Calculated properties

compound & symmetry & case & theory & remark & result & observed \\
\hline
W$_2$Cr$_5$ intermetallic & C2/m, No. 12 & - & SevenNet-0 (machine-learned potential) & - & isotropic shear modulus μ (Hill approximation) 24.67 GPa; Hill-averaged Young's modulus 71.35 GPa; isotropic Poisson ratio (VRH) 0.446; polycrystalline longitudinal elastic wave velocity v$_l$ 4.709 km s⁻¹; transverse elastic wave velocity in the polycrystal 1.471 km s⁻¹; Debye temperature from elastic wave velocities 211.8 K & - \\
TiVMnCo intermetallic & P4mm, No. 99 & (1 1 0) slab, 8.2 Å film & GGA-PBEsol & - & electronic density of states near the Fermi level (within about 0.2 eV) 0.838 states/eV per atom; largest atomic spin magnetic moment 0.001 μB & - \\
titanium dioxide-II & - & (0 1 0) slab, 8.2 Å film & GGA-PBEsol & - & electron affinity 4.5 eV & TiO2 (phase not stated): electron affinity 4.1 eV (from conduction band minimum versus vacuum) \\
NaHg intermetallic & - & thin (001)-oriented layer, about 8 Å thick & GGA-PBE & - & workfunction 3.0 eV & - \\
aluminum chloride & C2/m, No. 12 & two-dimensional crystal, 2 layers & optB88-vdW & - & cleavage energy E$_{cl}$ 0.3 J m-2 & - \\
ordered SnSe$_{0.5}$Te$_{0.5}$ & R-3m, No. 166 & (11-20) slab, 8.6 Å film & HSE06 & - & ionization potential (IP) 4.7 eV & - \\
L10 MnPt & - & (1 0 1) slab, 8.9 Å film & r²SCAN & not the ground state & net magnetic moment μ 2.3 μ_B/atom & - \\
gallium(II) sulfide & R3m, No. 160 & two-dimensional crystal, 2 layers & HSE06@PBE & - & calculated direct band gap 3.110 eV & bulk GaS (P63/mmc): smallest direct gap 3.05 eV \\
1T-tin diselenide & - & Cl$_{\mathrm{Se}}$ defect, 1 in 18 & MACE-MPA-0+D3(BJ) (machine-learned potential) & - & substitution energy E$_{sub}$ -1.1 eV & - \\
B2 HgLi & - & V$_{\mathrm{Li}}^{0}$ defect, 32-atom cell, Li-rich & GGA-PBE & - & defect formation energy 1.0 eV & - \\
PbSSe$_3$Sn$_3$ & P4/mmm, No. 123 & - & vdW-DF2 & - & bulk modulus 39 GPa & - \\
CuSi2P3 & P3m1 & (11-20) surface, 7.5 Å film & PBE+D4 & - & workfunction 5.0 eV & - \\
niobium diselenide & P6$_3$/mmc, No. 194 & two-dimensional crystal, 2 layers & GGA-PBE & - & workfunction 5.6 eV & NbSe2 (P63/mmc): work function 5.9 eV \\
tetragonal zirconia & - & (1 0 0) slab, 16.3 Å film & revTPSS & - & electron affinity 2.1 eV & ZrO2 (phase not stated): electron affinity 2.07 eV \\
MnCo$_2$Ge (manganese cobalt germanide) & Fm-3m, No. 225 & Ni$_{\mathrm{Co}}$ defect, 25% Ni & PW91 & doubtful: the average over energy may be far from the value at the Fermi level itself, and can even change the other way & spin polarization around the Fermi energy 5.60 % & - \\
Ba$_2$O$_9$SnSrZr$_2$ & Cmmm, No. 65 & - & TPSS & doubtful: it includes the strain energy of another functional's geometry & E$_f$ -3.0 eV atom⁻¹ & - \\
ordered Ga$_{0.4}$Al$_{0.6}$As$_{0.4}$Sb$_{0.6}$ & Cm, No. 8 & - & GGA-PBE & - & mean atomic volume 27 Å³ per atom & - \\
scheelite-type silver perrhenate & - & (0 0 1) slab, 8.5 Å film & GGA-PBEsol & - & surface formation energy 0.2 J m-2 & - \\
L12 Pd$_3$Sc & - & (1 1 1) slab, 4.6 Å film & GGA-PBE & - & electronic density of states near the Fermi level (within about 0.2 eV) 0.622 states/eV per atom & - \\
CTe$_2$Ti$_2$ & I4/mmm, No. 139 & - & r2SCAN+rVV10 & - & lattice parameter along the a axis 4.138 Å; c lattice constant 13.18 Å; ρ$_{calc}$ 5.340 g/cm3; average nearest-neighbor distance 2.377 Å; mean interlayer distance 6.592 Å & - \\
aluminum diboride & P6/mmm, No. 191 & - & PET-OMAD-S (machine-learned potential) & - & mean atomic volume 8 Å³ per atom & - \\
CLi$_2$Sr$_2$Te & Pmn2$_1$, No. 31 & - & MACE-MPA-0 (machine-learned potential) & doubtful: it relaxed to a cell whose proportions differ from the given one's by over 8% & E$_f$ -0.3 eV atom⁻¹ & - \\
ordered W$_{0.5}$Mo$_{0.5}$STe & - & vanadium-on-Mo substitution in a sheet, under +2.4% of biaxial strain in its plane, 16.7% V & GGA-PBEsol & - & thickness excluding van der Waals radii 3.627 Å; average bond length at the dopant site (6 nearest neighbors) 2.492 Å; areal strain based on area per atom 0.000 % & - \\
SSb$_2$Te$_2$ & R3m, No. 160 & - & PBE+D3(BJ) & - & mean atomic volume 28 Å³ per atom & - \\
hafnium trialuminide & C2/m, No. 12 & V$_{\mathrm{Hf}}^{0}$ defect, 32-atom cell & r²SCAN & - & electronic density of states near the Fermi level (within about 0.4 eV) 0.277 states/eV per atom & - \\
MgZn$_5$S$_6$ (magnesium zinc sulfide) & Cm, No. 8 & - & PBE+D3 & - & calculated max. energy gap near E$_F$ 2.204 eV; calculated gap between the highest occupied and lowest unoccupied levels 2.204 eV & - \\
CHfN$_2$Zr$_2$ & P3m1, No. 156 & P$_{\mathrm{N}}$ defect (next to 3 Hf and 3 Zr), 1 in 8 & AM05 & - & electronic density of states near the Fermi level (within about 0.4 eV) 0.297 states/eV per atom & - \\
CsBrF6 & R-3 & - & PET-MAD-S 1.6 (machine-learned potential) & - & mean atomic volume 18 Å³ per atom & volume 17.48 Å³/atom (diffraction) \\
tantalum pentoxide & Cmmm, No. 65 & (0 1 0) slab, 19.7 Å film & revPBE & - & electron affinity 4.3 eV & Ta2O5 (phase not stated): electron affinity 3.3 eV \\
ordered ZnS$_{0.6}$Te$_{0.4}$ & C2, No. 5 & (1 0 0) slab, 4.5 Å film & SevenNet-0 (machine-learned potential) & - & surface formation energy 0.4 J m-2 & - \\
cadmium sulfide & - & thin (110)-oriented layer, about 15 Å thick, with Te for the outermost S & GGA-PBE & - & average nearest-neighbor distance 2.562 Å; thickness excluding van der Waals radii 13.72 Å; nearest-neighbor distance between a substituted site and the rest of the film 2.739 Å & - \\
VSnS4 & C2/m & sheet, 1 layer & PBE+D3(BJ) & - & average nearest-neighbor distance 2.415 Å; thickness excluding van der Waals radii 2.896 Å; lattice parameter along the a axis 3.427 Å; b-axis length 6.226 Å & - \\